[HSE06 hybrid DFT] IrPbNaH6 (space group F-43m, #216): lowest ω_opt(Γ) (< 0 if imaginary) = 62.23 cm-1
[BLYP] Ca2Zn3 (space group Immm) (remark: doubtful: it includes the strain energy of another functional's geometry): formation energy = -0.34 eV per atom
[r2SCAN+SOC] Al3SeS (space group P2/m, #10): formation energy = -0.38 eV per atom
[PET-OMAD-S (machine-learned potential)] In3ZnAsTe4 (space group P1, #1): cell volume per atom = 31.6 Å³ per atom
[vdW-DF3-opt2] Y2CuZnAs2O2 (space group P-4m2), +2.4% biaxial strain in the (110) plane, other dimensions held: average DOS within approximately ±0.2 eV of the Fermi level = 0.187 states/eV per atom
[r2SCAN meta-GGA] AlIn5P6 (space group Pmm2, #25): orientationally averaged effective hole mass (harmonic average) = 0.229 m_0
[r2SCAN meta-GGA] K6O2S (space group P-31m): cell volume per atom = 30.7 Å³ per atom
[HSE06 hybrid DFT] PtNiF6 (space group R-3, #148), (10-10)-plane biaxial strain: +1.5%: maximum spin magnetic moment on a single atom = 1.806 μ_B, energy relative to the unstrained structure = 1.599 meV/atom, direction-averaged in-plane stress σip (positive for tension) = 1.349 GPa
[r2SCAN meta-GGA] Zn3HgTe4 (space group R3m, #160): D_calc = 6.232 g/cm³, average nearest-neighbor distance = 2.667 Å, a = 4.397 Å, c-axis lattice parameter = 43.30 Å, ⟨dNN⟩ (Te site, 4-fold coordination) = 2.700 Å
[DFT (PBEsol)] ZrHfCO (space group P4/mmm, #123): average DOS within approximately ±0.2 eV of the Fermi level = 0.349 states/eV per atom, Fermi velocity averaged over the Fermi surface = 7.658 10⁵ m/s, G_VRH = 134.6 GPa, Hill Young's modulus EH = 341.1 GPa, elastic tensor component C11 = 394.6 GPa, elastic tensor component C12 = 232.5 GPa
[PET-OMat-S (machine-learned potential)] CuAg (space group P-3m1): lowest ω_opt(Γ) (< 0 if imaginary) = 47.75 cm-1
[GW (G0W0 from r2SCAN)] La2BaO4 (space group Cmcm, #63): computed minimum direct band gap = 4.074 eV
[r2SCAN meta-GGA] AlInB2N4 (space group Pm, #6), uniaxial [001] strain of -2.25%: energy relative to the unstrained structure = 6.140 meV/atom, uniaxial stress (tension positive) = -9.422 GPa
[HSE06+D3(BJ)] ScSbSe3 (space group P2_1/m, #11): formation energy = -1.12 eV per atom
[HSE06 hybrid DFT] GaCdCrF6 (space group P312, #149) (remark: doubtful: two programs disagree under PBEsol): c-axis lattice parameter = 5.444 Å, ⟨dNN⟩ (Ga site, 6-fold coordination) = 2.670 Å
[PET-OMAD-S (machine-learned potential)] FeSi (space group R-3m): isotropic aggregate VP = 7.719 km s⁻¹, polycrystalline transverse sound velocity = 4.281 km s⁻¹, Debye temperature (elastic) = 654.6 K; vs experiment: FeSi (P213): Debye temperature = 680 K (single crystal, from elastic constants, from measured low-temperature elastic constants)